Task: estimate the r2SCAN+D3(BJ)-ATM result for Cu2GaAlTe4 (I-42m) (on the lattice of Cu2InAlTe4).
Answer: calculated bandgap 0.41 eV
Measurements on Cu2GaAlTe4 (alloy, I-42d) find a band gap of 1.45 eV (nanostructure).

Task: estimate the HSE12 result for elpasolite CuKCs₂F₆.
Answer: calculated bandgap 5.09 eV